DFT results

Calculations on Sn2GeSi (P-4m2) (at 4 GPa) with r²SCAN yield a volume of 26 Å³ per atom.
With r2SCAN+D4, we obtain for Mg6SeS5 (P-62m) a volume of 18 Å³ per atom.
With PBEsol, we obtain for ordered CdS0.5Se0.5 (P-4m2) (ε_biax = +4.5% in the (110) plane) a volume of 27 Å³ per atom.
With PBEsol, we obtain for ordered Zn0.25Hg0.75Se (Amm2) a volume of 29 Å³ per atom.
With TM, we obtain for In6Al2O (Fm-3m) a volume of 22 Å³ per atom.
Calculations on CaPtNiSi2 (I-4m2) with HSE06 yield a volume of 16 Å³ per atom.
Calculations on RbKBr2F2 (Cmcm) with PBEsol+D3(BJ) yield a volume of 24 Å³ per atom.
With vdW-DF2, we obtain for ordered Hf0.25Zr0.75VGe (I4mm) a volume of 18 Å³ per atom.
With SevenNet-l3i5+D3(BJ) (machine-learned potential), we obtain for Li3Au3HF5 (Cm) a volume of 12 Å³ per atom.
Measurements on unstrained MnCo2Si (Fm-3m) find a volume of 11.09 Å³/atom (diffraction). With PET-OMat-S (machine-learned potential), we obtain for Heusler MnCo2Si (ε_biax = +1% in the (001) plane) a volume of 11 Å³ per atom.
With r²SCAN, we obtain for Mg2Sc2Cu (I4/mmm) a volume of 21 Å³ per atom.
Calculations on SiC2N4 (Pn-3m) with TPSSh yield a volume of 21 Å³ per atom.
Calculations on CoPt5Ni2 (I4/mmm) with N12 yield a volume of 14 Å³ per atom.
With LDA, we obtain for ordered Mg0.4Hg0.2Zn0.4Se (R3m) a volume of 24 Å³ per atom.
With r2SCAN+D4, we obtain for BeZn3SSe3 (P3m1) a volume of 20 Å³ per atom.
Calculations on PtAu3 (Pmmm) with LDA yield a volume of 16 Å³ per atom.